Computed values

At the PET-OMat-S (machine-learned potential) level, Si5C [Cm, No. 8] shows an average volume per atom of 16.9 A^3/atom.

At the DFT-LDA level, AlBN2 [Pmc21] (+1% biaxial strain in the (001) plane) shows a calculated smallest direct gap of 4.538 eV.

According to r2SCAN meta-GGA, rhombohedral LiNbO3 [R3c, No. 161] (biaxially strained by -0.5% in the (0001) plane) has a lowest optical phonon frequency at Γ (imaginary shown as negative) of 158.4 cm⁻¹, a lattice thermal conductivity (κxx + κyy + κzz)/3 at 300 K of 4.870 W/(m K), a lattice contribution to the thermal conductivity normal to the c axis at 300 K of 4.434 W/(m K), a κph ∥ c at 300 K of 5.741 W/(m K) and an isotopically pure lattice thermal conductivity κ_pure at 300 K, averaged over x, y and z of 4.879 W/(m K). When unstrained LiNbO3 (R3c) is measured, the thermal conductivity is 4.18 W/(m K), the thermal conductivity is 4.5 W/(m K) (single crystal, in the basal plane, 300 K) and the thermal conductivity is 4.4 W/(m K) (single crystal, along c, 300 K).

At the MACE-MPA-0+D3(BJ) (machine-learned potential) level, SrAl2SnO6 [R-3, No. 148] shows a formation enthalpy of -2.83 eV per atom.

According to WC, InBSb2 [P-4m2, No. 115] ([001] axis strained by +1.6%, remaining dimensions unchanged) has a mean density of states in a window of roughly ±0.2 eV centred on EF of 0.155 states/eV per atom and a mean magnitude of the group velocity on the Fermi surface of 4.584 10⁵ m/s.

According to r2SCAN meta-GGA, TaNbSi [Fmmm, No. 69] has an average volume per atom of 16.2 A^3/atom.

At the r2SCAN meta-GGA level, Sc3In3BN7 [R3m, No. 160] shows a calculated density of 6.281 g/cm³, a mean NN distance of 2.208 Å, a lattice constant a of 3.159 Å, a cell length c of 53.98 Å and a mean B-site bond distance (CN = 6) of 2.055 Å.

At the r2SCAN meta-GGA level, Mn3Co4Zn [R-3m] shows a magnetic moment of 1.86 μ_B/atom.

At the DFT (PBEsol) level, Y4AgZn [P4/mmm, No. 123] shows a single-crystal elastic constant C33 of 81.18 GPa, a single-crystal elastic constant C44 of 39.33 GPa, a direction-averaged Drude plasma frequency of 2.704 eV, a ħω_p,ab of 3.172 eV, a c-axis Drude plasma frequency of 1.349 eV and a direction-averaged ρλ of 16.72 10⁻¹⁶ Ω m².

At the evGW@r2SCAN level, Sr4SbCl5 [Immm, No. 71] shows a calculated smallest direct gap of 3.264 eV.

At the r2SCAN+rVV10 level, HAlO2 [Cmc21] shows a calculated density of 3.145 g/cm³, a mean NN distance of 1.434 Å, a lattice constant a of 2.860 Å, a unit-cell edge length b of 11.98 Å, a cell length c of 3.695 Å and an avg. distance from Al to its 6 NNs of 1.903 Å. Experimentally, it has a = 2.876, b = 12.24, c = 3.709 Å (diffraction, on the paper's own axes). Experimentally, HAlO2 (orthorhombic) has a density of 3.44 g/cm³.

According to PET-OMat-S (machine-learned potential), CaGaAlSe4 [Cmcm, No. 63] has a formation enthalpy of -1.04 eV per atom.

At the PET-OMAD-S (machine-learned potential) level, NaInO2 [R-3m, No. 166] shows a GH of 56.93 GPa, a modulus of elasticity (Hill average) of 142.0 GPa, a single-crystal elastic constant C11 of 216.2 GPa, a single-crystal elastic constant C12 of 72.03 GPa, a single-crystal elastic constant C13 of 39.53 GPa and a single-crystal elastic constant C33 of 137.2 GPa.

At the MEAM (force field) level, rock-salt TiC [Fm-3m] (-0.75% uniaxial strain along [001]) shows an average volume per atom of 10.7 A^3/atom. Measurements on unstrained TiC (Fm-3m) find a volume of 10.13 Å³/atom (diffraction).

At the HSE06 hybrid DFT level, Mn2WCo3Pt3Ni3 [P-1] shows an average volume per atom of 13.4 A^3/atom.

According to DFT (PBEsol), CrAs2 [P-6m2] has an average volume per atom of 16.7 A^3/atom.

At the HSE12s+SOC level, Na2Ag2TiS4 [C222] shows a calculated E_gap of 2.23 eV.

At the optB88-vdW level, CdPbBr6 [R-3, No. 148] shows a formation enthalpy of -0.85 eV per atom.

According to RPA@PBEsol, FeSi2 [I4/mcm, No. 140] (remark: not the ground state; doubtful: it includes the strain energy of another functional's geometry) has a formation enthalpy of -0.17 eV per atom. As measured, FeSi2 (Cmce) has a formation enthalpy of -81.2 kJ/mol (298 K).

According to MACE-MPA-0+D3(BJ) (machine-learned potential), SnWMoS6 [Cm, No. 8] (-1% uniaxial deformation along [010]) has a lowest optical phonon frequency at Γ (imaginary shown as negative) of 43.15 cm⁻¹.

At the HISS level, Hf2SnSb3 [P-4m2] (+1.5% biaxial strain in the (100) plane) shows a calculated E_gap of 0.00 eV.

At the SG4 level, Cu2SnS3 [Imm2, No. 44] shows a mean density of states in a window of roughly ±0.2 eV centred on EF of 0.058 states/eV per atom.

According to DFT-LDA, Al5N3O3 [Pmm2, No. 25] has a formation enthalpy of -2.39 eV per atom.

According to PET-OMAD-S (machine-learned potential), In2Al2NP3 [Amm2, No. 38] has a formation enthalpy of -0.34 eV per atom.